Co$_4$Ga$_3$Ge (space group P4/mmm) (uniaxial [110] strain of +1%) was studied in PET-OMat-S (machine-learned potential), where its volume equals 12.1 Å³ per atom.
Within DFT-PBEsol, ordered SrMgSi$_{0.5}$Ge$_{0.5}$ (space group Pmc2$_1$) is found to have a volume of 24.9 Å³ per atom.
8H-silicon carbide (at a pressure of 5 GPa) was studied in DFT-PBEsol, where its volume equals 10.1 Å³ per atom. Experiment gives SiC (8-layer polytype, P63mc) at ambient pressure a volume of 10.34 Å³/atom (diffraction).
Ca2CdSO6 (space group R-3) was studied in DFT-PBEsol, where its volume equals 11.1 Å³ per atom.
Within DFT-PBEsol, SrMg2TeO6 (space group R-3) is found to have a volume of 12.7 Å³ per atom.
ordered Cd$_{0.75}$Zn$_{0.25}$S$_{0.25}$Te$_{0.75}$ (space group R3m) was studied in DFT-r2SCAN, where its volume equals 30.9 Å³ per atom.
Ba$_3$Hf$_2$O$_7$ (space group I4/mmm) (biaxially strained by +1.5% in the (100) plane) was studied in DFT-r2SCAN, where its volume equals 16.2 Å³ per atom.
In$_2$GaTeSe$_2$ (space group P3m1) was studied in PET-OMAD-S+D3(BJ) (machine-learned potential), where its volume equals 27.5 Å³ per atom.
CoAsO$_4$ (space group C2/m) (at a pressure of 4 GPa) was studied in r2SCAN+D3(BJ), where its volume equals 9.6 Å³ per atom.
Within DFT-PBEsol, Tm$_2$In (space group P6$_3$/mmc) is found to have a volume of 27.3 Å³ per atom. Experiment gives Tm2In (P63/mmc) a volume of 26.58 Å³/atom (diffraction).
Mg$_2$CaI$_6$ (space group C2/m) was studied in rVV10, where its volume equals 36.7 Å³ per atom.
dihafnium sulfide (space group P6$_3$/mmc) (uniaxial [11-20] strain of +2.4%) was studied in DFT-HSE06, where its volume equals 19.6 Å³ per atom.
Within DFT-HSE06, Hf$_2$NbGe (space group P4/mmm) is found to have a volume of 19.0 Å³ per atom.
YZrB$_4$ (space group P6/mmm) was studied in DFT-PBEsol, where its volume equals 10.9 Å³ per atom.
Within PET-OMAD-S (machine-learned potential), Hg$_2$V$_2$O$_7$ (space group C2/m) is found to have a volume of 14.5 Å³ per atom. When Hg2V2O7 (Pnma) is measured, the volume is 12.73 Å³/atom (diffraction).
Within r2SCAN+rVV10, ordered YAl$_{0.5}$In$_{0.5}$I$_4$ (space group P-1) is found to have a volume of 41.4 Å³ per atom.
Within DFT-r2SCAN, Nb$_4$Mn (space group I4/m) is found to have a volume of 16.5 Å³ per atom.
YGaO$_3$ (space group R-3c) was studied in DFT-HSE06, where its volume equals 10.9 Å³ per atom.
Ba$_3$SrNb$_2$O$_9$ (space group P-3m1) (biaxially strained by +1.2% in the (0001) plane) was studied in DFT-r2SCAN, where its volume equals 15.8 Å³ per atom. When unstrained Ba3SrNb2O9 (P63/mmc) is measured, the volume is 16.33 Å³/atom (diffraction).
Ga$_2$SeTe$_2$ (space group Imm2) (at a pressure of 4 GPa) was studied in DFT-r2SCAN, where its volume equals 27.1 Å³ per atom.
cubic zinc peroxide (biaxially strained by +1% in the (110) plane) was studied in DFT-r2SCAN, where its volume equals 9.8 Å³ per atom.
Within r2SCAN+SOC, Ge$_3$Sn$_6$C (space group R3m) is found to have a volume of 27.5 Å³ per atom.
Within HISS, Pd4InGaAl4 (space group C2/m) (-3% uniaxial strain along [001]) is found to have a volume of 16.4 Å³ per atom.
Cr$_5$Mn (space group Cmmm) was studied in DFT-PBEsol, where its volume equals 11.1 Å³ per atom.